Computed values

Crystal & Symmetry & System & Theory & Remark & Result & experiment \\
\hline
triclinic AlAs2In5Sb4 & No. 1 & P substitutional on Sb (PSb) (site 2 of 4), 1 in 12 & HSE & doubtful: it includes the strain energy of another functional's geometry & ΔE_sub -0.15 eV & - \\
Cs2AgAuCl2Br4 & I4/mmm & (100) surface, 3.8 Å film & HSE & - & calculated minimum vertical band gap 2.221 eV & - \\
BaPd2SnSb & P4/nmm & - & HISS & doubtful & density of states within about 0.2 eV of the Fermi energy 0.369 states/eV per atom & - \\
Fe3Pt2Pd & P2/m & (001) surface, 19.6 Å film & GGA-PBEsol & - & average nearest-neighbor distance 2.624 Å; film thickness measured between the outermost atomic centers 17.36 Å; shortest interatomic distance 2.585 Å & - \\
trigonal HgS2SeZn2 & No. 156 & Tl substitutional on Hg (TlHg), 1 in 4 & AM05 & doubtful: the moment doesn't fit the electron count, so bands are partly filled on this k-mesh & total magnetic moment per cell 0.771 μB; maximum spin magnetic moment on a single atom 0.157 μB & - \\
rhombohedral CsF6Os & No. 166 & - & GGA-PBEsol & doubtful: two programs disagree under PBEsol & real part of the complex refractive index at 193 nm 1.519 & - \\
monoclinic BaO3Ti(001) surface & No. 12 & 18.1 Å film & HISS+SOC & - & ionization potential 7.69 eV & - \\
tetragonal Pt14TaV & No. 123 & neutral vanadium-on-Pt antisite defect (site 5 of 5), 32-atom cell & r²SCAN+D3(BJ) & doubtful & total magnetic moment per cell 2.357 μB & - \\
tetragonal Al2Ru3Ta & No. 123 & Hf substitutional on Ta (HfTa), 1 in 4 & HSE12s & - & density of states within about 0.4 eV of the Fermi energy 0.257 states/eV per atom & - \\
orthorhombic CN4Si2 & No. 41 & - & HSE & - & length of lattice vector a 5.481 Å; b lattice parameter 13.90 Å; lattice constant c 4.854 Å & a = 5.44, b = 13.58, c = 4.81 Å (powder, diffraction, on the paper's own axes) \\
KMnVF6 & P312 & (11-20) surface, 10.9 Å film & HISS & - & calculated energy gap 4.57 eV & - \\
AlB2-type B2Mo & - & Lu substitutional on Mo (LuMo), 12.5% Lu & MS0 & - & density of states within about 0.4 eV of the Fermi energy 0.422 states/eV per atom & - \\
Sn2SSe2Te & Imm2 & (110) surface, 10.9 Å film & GGA-PBEsol & - & average nearest-neighbor distance 2.658 Å; film thickness measured between the outermost atomic centers 9.434 Å; shortest interatomic distance 2.470 Å & - \\
tetragonal Au4Ca2Ga3Sn & No. 115 & neutral Au vacancy (VAu) (site 2 of 3), 30-atom cell & EV93 & - & density of states within about 0.4 eV of the Fermi energy 0.422 states/eV per atom & - \\
hexagonal RbScTe2(11-20) surface & No. 194 & 6.4 Å film & r²SCAN & - & ionization potential 4.22 eV & - \\
monoclinic AlGa4In(100) surface & No. 12 & 13.5 Å film & GGA-PBEsol & - & average nearest-neighbor distance 2.738 Å; film thickness measured between the outermost atomic centers 12.07 Å; shortest interatomic distance 2.650 Å & - \\